Simulation summary

compound & symmetry & system & method & remark & result & lab value \\
\hline
LiVMoO$_6$ & Cm & ion: Li, by: vacancy, directions: 1 & a learned potential (on structures that it relaxed and DFT didn't) & - & migration barrier for Li by vacancies along the easiest path, by a learned potential 0.32 eV & - \\
Zn$_5$SeS$_4$ & I$\bar{4}$m2 & - & G0W0 with the Wannier-Mott model (from r²SCAN) & with the binding by the Wannier-Mott model & calculated optical gap by G0W0 and the Bethe-Salpeter equation 3.22 eV; energy of the lowest direct exciton by G0W0 and the Bethe-Salpeter equation 3.22 eV & - \\
PdCrTe$_4$ & P2/m & - & r²SCAN+rVV10 & - & density 7.23 g/cm³; energy above competing phases 13 meV/atom; cohesive energy 3.36 eV/atom; states at Fermi level 0.33 per eV per atom & - \\
Pr12Ni6Tl & Im-3 & (211) surface, no spin & r²SCAN & - & work function 2.79 eV & - \\
MnNiSi$_2$ & P2$_1$ & - & r²SCAN & - & largest atomic moment 1.70 μB; magnetisation 0.00 T; size of the spin polarisation at Fermi level 0.00 %; lead of parallel spins over the best other order -29 meV per magnetic atom & - \\
CdAsP & I2$_1$2$_1$2$_1$ & - & r²SCAN, quasi-harmonic to first order & - & thermal expansion along c at 300 K by r2SCAN 14.2 10⁻⁶/K & - \\
NdOsBr & P-3m1 & - & HSE & 4f levels left out & calculated band gap 0.00 eV & - \\
B20 RuGe & P213 & - & G0W0 from r²SCAN, before the exciton & - & calculated band gap by G0W0, before the exciton 0.29 eV & - \\
orthorhombic YF$_3$ & - & (101) slab & r²SCAN & - & surface energy 0.65 J/m² & - \\
Ag$_2$SeO$_4$ & Fddd & - & r²SCAN+rVV10 & - & shear modulus 10 GPa; Young's modulus 30 GPa & - \\
Pt5SiSb & P4/mmm & (102) surface & r²SCAN & - & surface energy 1.10 J/m² & - \\
KSbS$_2$ & C2/c & - & diffusion Monte Carlo on cohesion (with LDA's fixed nodes) & - & cohesive energy by diffusion Monte Carlo 3.19 eV per atom & - \\
K2AlH4F & P4/mmm & - & AFQMC on the volume (against r²SCAN) & - & correction by AFQMC to the volume -1.8 % & - \\
brownmillerite Ba$_2$In$_2$O$_5$ & - & - & HSE & - & calculated least direct gap 2.19 eV & optical gap 2.94 eV (at an unstated temperature, by diffuse reflectance spectroscopy, on a polycrystal) \\
beta-ZrNCl & - & start: r²SCAN & GW (G0W0 from r²SCAN) & - & calculated band gap 3.06 eV & band gap 2.5 eV \\
Mn3Co4Ge & R-3m & - & r²SCAN & - & shear modulus 116 GPa; Young's modulus 293 GPa & - \\